Calculations on Ge incorporated on the As sublattice in famatinite-type Cu$_3$AsSe$_4$ (substituted fraction x = 1/4) with DFT (PBEsol) yield a density of states within about 0.4 eV of the Fermi level of 0.375 states/eV per atom.
Calculations on Ag incorporated on the Pb sublattice in rock-salt lead selenide in Fm$\bar{3}$m (Ag doping level: 12.5%) with DFT (PBE) yield a lattice constant a of 6.131 Å, a mean distance from the doped site to its 6 nearest neighbours of 2.984 Å and a change in volume per atom of -4.163 %.
Calculations on Zn$_3$Cd$_2$S$_4$Se in Cm with DFT (PBEsol) yield a formation energy of -0.7 eV per atom.
In the lab, ZnS (F-43m) shows a volume of 19.78 Å³/atom (diffraction). With DFT (PBE), we obtain for zinc-blende ZnS a volume of 20 Å³ per atom.
Calculations on HfNiSi(110) surface in F$\bar{4}$3m (8.1-Å-thick slab) with DFT (PBEsol) yield a surface energy of 2.6 J/m².
Calculations on a neutral Mg monovacancy in RbMgBO$_3$ in P6$_3$/mmc (supercell of 36 atoms) with DFT (PBEsol) yield a net spin moment of the cell of 1.923 μB and a largest spin moment on one atom of 0.112 μB.
Measurements on InN (P63mc) find an electron affinity of 5.8 eV (approximate value). With PBE+rVV10L, we obtain for the (110) surface of InN in F-43m (16.1 Å film) an electron affinity of 4.9 eV.
Calculations on Nb$_2$SC MAX phase in P6$_3$/mmc with PBE+rVV10L (remark: doubtful: it includes the strain energy of another functional's geometry) yield a formation energy of -0.9 eV per atom.
Calculations on MgCdZnTe$_3$(11$\bar{2}$0) surface in P3m1 (9.1-Å-thick slab) with PBE0@PBE yield a calculated band gap of 3.2 eV.
With DFT (PBE), we obtain for IrCoSi$_2$(010) surface in Pmc2$_1$ (6.2-Å-thick slab) a density of states within about 0.2 eV of the Fermi level of 0.538 states/eV per atom.
Calculations on GaAl4As5 in Cm with DFT (r2SCAN) yield a lattice constant a of 13.31 Å, a lattice constant b of 4.016 Å, a lattice constant c of 9.828 Å and a β of the conventional cell of 119.5 °.
As measured, RuAl (Pm-3m) has a shear modulus of 106 GPa (polycrystal, experimental column of Table 8) and a Young's modulus of 271 GPa (polycrystal, experimental column of Table 8). With DFT (r2SCAN), we obtain for B2 ruthenium aluminide in Pm$\bar{3}$m a density of states within about 0.4 eV of the Fermi level of 0.719 states/eV per atom, a shear modulus (Hill average) of 117.2 GPa, a Young's modulus (Hill average) of 298.9 GPa, an elastic constant C11 of 346.8 GPa, an elastic constant C12 of 158.7 GPa and an elastic constant C44 of 135.8 GPa.
Measurements on NaBiS2 (alloy, Fm-3m) find a band gap of 1.4 eV (nanostructure, optical absorption). Calculations on sodium bismuth sulfide(11$\bar{2}$0) surface in R$\bar{3}$m (8.0-Å-thick slab) with DFT (LDA) yield a calculated smallest direct gap of 1.730 eV.
With DFT (PBE), we obtain for PtIn$_2$(111) surface in Fm$\bar{3}$m (11.2-Å-thick slab) a surface energy of 0.7 J/m².
Experiment gives CrCl3 (P3212) a volume of 22.60 Å³/atom (diffraction). Calculations on rhombohedral chromium(III) chloride with DFT (LDA) yield a volume of 20 Å³ per atom.
With SevenNet-0 (machine-learned potential), we obtain for Nb$_8$CN$_7$ in P$\bar{3}$m1 a bulk modulus of 307 GPa.
Calculations on a 2D form of Sc$_2$SeTe$_2$ in R$\bar{3}$m (2 ML) with PBE+D3(BJ) yield a work function of 5.1 eV.
With DFT (PBE), we obtain for GaB$_2$As$_3$(100) surface in Imm2 (3.6-Å-thick slab) a surface energy of 0.6 J/m².
Calculations on the (11-20) surface of hexagonal WO3 in P6/mmm (12.3 Å film) with DFT (PBEsol) yield an ionization potential of 7.0 eV.
With SevenNet-l3i5 (machine-learned potential), we obtain for the (0001) face of geikielite (magnesium titanate) in R$\bar{3}$ (18.5-Å-thick slab) a surface energy of 1.0 J/m².
Measurements on the (001) surface of Mo (Im-3m) find a work function of 4.5 eV (single crystal, (001) face, thermionic emission). Calculations on bcc molybdenum(001) surface (7.8-Å-thick slab) with RPBE yield a work function of 3.8 eV.
When HfN (Fm-3m) is measured, the work function is 3.7 eV. Calculations on rock-salt hafnium nitride(001) surface (18.2-Å-thick slab) with rev-vdW-DF2 yield a work function of 2.7 eV.
Calculations on tetragonal thallium indium ditelluride(101) surface in I4/mcm (10.9-Å-thick slab) with HSE06@PBE yield a calculated smallest direct gap of 1.715 eV.
With hybrid DFT (HSE06), we obtain for Bi$_2$AlGaO$_6$ in R3 a calculated band gap of 4.2 eV.
Calculations on a neutral W vacancy in WZrS3Se in P3m1 (24-atom cell, from the pure elements) with PET-OMAD-S (machine-learned potential) (remark: doubtful: it includes the strain energy of another functional's geometry) yield a formation energy of 4.9 eV.
With DFT (PBEsol), we obtain for the (100) face of vanadium dioxide(R) (9.1-Å-thick slab) a surface energy of 0.7 J/m².
With DFT (PBEsol), we obtain for TiGeO$_4$(001) surface in P$\bar{4}$2$_1$m (5.9-Å-thick slab) a calculated smallest direct gap of 2.873 eV.
Calculations on Zr$_2$Ti$_3$N$_5$(001) surface in C2/m (4.9-Å-thick slab) with DFT (PBEsol) yield a work function of 2.4 eV.
Calculations on HgZn$_4$Te$_5$ in R3m with MACE-MPA-0+D3(BJ) (machine-learned potential) yield a shear modulus (Hill average) of 17.91 GPa, a Young's modulus (Hill average) of 47.95 GPa, an elastic constant C11 of 78.86 GPa, an elastic constant C12 of 37.52 GPa, an elastic constant C13 of 31.55 GPa and an elastic constant C33 of 87.57 GPa.
Calculations on the (111) surface of antifluorite Rb2Se in Fm-3m (13.8 Å film) with PBE+D3(BJ) yield a surface energy of 0.2 J/m².
Calculations on Cd incorporated on the Pd sublattice in C15 CaPd$_2$ in Fd$\bar{3}$m (substituted fraction x = 1/16) with DFT (PBE) yield a lattice constant a of 7.785 Å, a mean distance from the doped site to its 6 nearest neighbours of 2.746 Å and a change in volume per atom of 1.731 %.
With DFT (LDA), we obtain for Ga$_2$Al$_3$As$_5$(11$\bar{2}$0) surface in Cm (4.0-Å-thick slab) (remark: doubtful: it includes the strain energy of another functional's geometry) a surface energy of 0.7 J/m².